First-principles data

crystal	symmetry	system	theory	remark	result	experiment
PdNiGe2	Pmn21	+0.75% biaxial strain in the (001) plane	rev-vdW-DF2	-	D(E) averaged from about 0.2 eV below to about 0.2 eV above EF 0.316 states/eV per atom	-
HfZrTi2O8	C222	+3% biaxial strain in the (001) plane	PET-MAD-S 1.6 (machine-learned potential)	-	strain-induced change in total energy 13.23 meV/atom; direction-averaged in-plane stress σip (positive for tension) 5.542 GPa	-
ordered Hf0.5Ti0.5SSe	-	nanosheet, +1.6% biaxial strain in its plane	r2SCAN	-	valence band maximum below the vacuum level 6.07 eV	-
wurtzite MgO	P63mc	on the lattice of ZnO	PBEsol	-	incompressibility 124 GPa	unstrained MgO (periclase, Fm-3m): bulk modulus 163 GPa
RuCuBaYO5	P4mm	-	SCAN	-	magnetic moment 0.00 μ_B/atom	-
hexagonal-diamond Ge	-	-	GFN1-xTB (tight binding)	-	V/N 24.3 A^3/atom	Ge (Fd-3m): volume 22.63 Å³/atom (diffraction)
cubic CsO4Cl	-	+1% uniaxial strain along [110]	LDA	-	electron band mass 0.58 m_e	-
ordered AlP0.75As0.25	R3m	+1% uniaxial strain along [11-20]	PBEsol	-	electron band mass 0.33 m_e	-
Ir2GaSb	P-6m2	-	PET-MAD-S 1.6 (machine-learned potential)	-	Hill-averaged shear modulus GH 56.99 GPa; Young's modulus E in the Hill approximation 152.7 GPa; elastic constant C11 196.3 GPa; elastic constant C12 155.7 GPa; elastic constant C13 91.43 GPa; elastic constant C33 383.4 GPa	-
AgLiCl2	R-3m	+0.8% uniaxial strain along [1-100]	SevenNet-l3i5 (machine-learned potential)	without LO-TO splitting	highest-frequency Γ mode without LO–TO splitting 251 cm-1	-
rock-salt LaAs	Fm-3m	+4.5% biaxial strain in the (001) plane, other dimensions held	vdW-DF-cx	-	strain-induced change in total energy 58.31 meV/atom; direction-averaged in-plane stress σip (positive for tension) 6.317 GPa	-
AlLaO3	P21/m	-	PBEsol	without LO-TO splitting	highest-frequency Γ mode without LO–TO splitting 720 cm-1	-
rhombohedral perovskite AlBiO3	-	-	HSE06@PBE	-	calculated smallest direct gap 4.354 eV	-
ordered Sc0.25Ga0.25Al0.5N	Cm	-	PBE	-	hole effective mass mh* harmonically averaged over directions 2.223 m_e; Hill-averaged shear modulus GH 80.08 GPa; Young's modulus E in the Hill approximation 207.3 GPa; Poisson's ratio (Hill) 0.295; longitudinal sound speed in the polycrystalline material 8.378 km/s	-
wurtzite HgTe	-	+2.4% biaxial strain in the (11-20) plane, other dimensions held	BLYP	-	calculated E_gap 0.00 eV	unstrained HgTe (phase not stated): band gap 0.0 eV (zero-gap material)
rutile ZnF2	-	+0.75% shear strain between [001] and [100]	PBE	without LO-TO splitting	highest-frequency Γ mode without LO–TO splitting 480 cm-1	unstrained ZnF2 (P42/mnm): highest zone-centre phonon 522 cm⁻¹ (polarized Raman scattering at room temperature)